Crystal, Symmetry, Method, Calculated band gap [eV], experiment
BaSn2O5, Pbam, hybrid DFT (HSE06), 3.2, -
HgZnSe2, I-42d, hybrid DFT (HSE06), 1.0, -
Ag5Ta3F20, Cmm2, hybrid DFT (HSE06), 3.6, -
GaVO4, R3c, DFT (r2SCAN), 3.8, -
ScFePt2, P4/mmm, DFT (r2SCAN), 0.0, -
Pb4Hf3TiO12, Pm, DD-r2SCANH with spin-orbit coupling, 4.2, -
Ba3Ta2Nb4Si4O26, Cm, hybrid DFT (HSE06), 4.4, -
Co4Rh2O9, P-3c1, hybrid DFT (HSE06), 2.7, -
Bi2HfO4S, P21/c, hybrid DFT (HSE06), 1.8, -
orthorhombic ZnGeN2, Pna21, evGW0, 3.7, "band gap 3.2 eV (powder, diffuse reflectance at room temperature)"
ScAlO3, C2/m, hybrid DFT (HSE06), 6.1, -
La2Be3B6O15, Cc, r2SCAN+rVV10, 5.2, -
LiBiS2, R-3m, DFT (r2SCAN), 1.8, -
SiAsSe3, R-3, HSE06+D3, 1.4, -
CaZrO3, R-3, hybrid DFT (HSE06), 6.5, -
PbHfCl6, C2, r2SCAN+rVV10, 4.2, -
VO2F, Pmmn, hybrid DFT (HSE06), 3.3, -
MgAl2Si3O10, P-1, hybrid DFT (HSE06), 7.6, -
Sb2TeSe2, P-3m1, r2SCAN+rVV10, 0.6, -
Ag2MnO3, P41212, r2SCAN+U, 0.2, -
Rb4KTlCd2Ga2Se8, P1, hybrid DFT (HSE06), 3.1, -
Ag2Se, I4132, hybrid DFT (HSE06), 0.6, Ag2Se (β): band gap 0.07 eV
rhombohedral PbNb2O6, R3m, hybrid DFT (HSE06), 4.0, -
Ba2ZnN2, I4/mmm, hybrid DFT (HSE06), 1.3, -